DFT results

Tl$_{3}$Bi$_{3}$Te$_{5}$Se (Cm) by PET-OMAD-S (machine-learned potential) → volume 33.2 Å³/atom
Mg$_{2}$Ti$_{2}$Ir$_{2}$InAl (P$\bar{4}$m2), biaxial ε$_{∥}$ = +0.5%, (001) plane by DFT (PBEsol) → volume 15.6 Å³/atom
Sc4C3 (I-43d), -1.6% biaxial strain in the (110) plane by r2SCAN meta-GGA → volume 13.2 Å³/atom
LiLaO2 (P4/nmm) by PET-OMat-S (machine-learned potential) → volume 14.7 Å³/atom
Ba$_{4}$NiAgO$_{8}$ (Cmmm), -1% [100] uniaxial strain by r2SCAN meta-GGA → volume 15.3 Å³/atom
niobium nitride (NbN) (I4$_{1}$md) by SevenNet-l3i5 (machine-learned potential) → volume 11.1 Å³/atom; vs experiment: NbN (Fm-3m): volume 10.47 Å³/atom (diffraction)
InB$_{3}$N$_{4}$ (Amm2), biaxial ε$_{∥}$ = +1.5%, (010) plane by GFN1-xTB (tight binding) (remark: doubtful: it relaxed to a cell whose proportions differ from the given one's by over 8%) → volume 12.1 Å³/atom
SrCaSn2O6 (P4/mmm) by MACE-MPA-0 (machine-learned potential) → volume 13.7 Å³/atom
Ge$_{5}$SSe$_{2}$Te$_{2}$ (R$\bar{3}$m), at 1 gigapascals by SOGGA11 → volume 21.6 Å³/atom
Ga$_{2}$AlN$_{3}$ (Cm), Cm ordered phase, 39% dissimilar pairs by r2SCAN meta-GGA → volume 11.1 Å³/atom
zirconium monosilicide (ZrSi) (Cmmm) by DFT (PBEsol) → volume 17.5 Å³/atom; vs experiment: ZrSi (Cmcm): volume 17.49 Å³/atom (diffraction)
rocksalt germanium selenide, at 2 gigapascals by rev-vdW-DF2 → volume 21.7 Å³/atom; vs experiment: GeSe (Pnma) at ambient pressure: volume 22.57 Å³/atom (diffraction)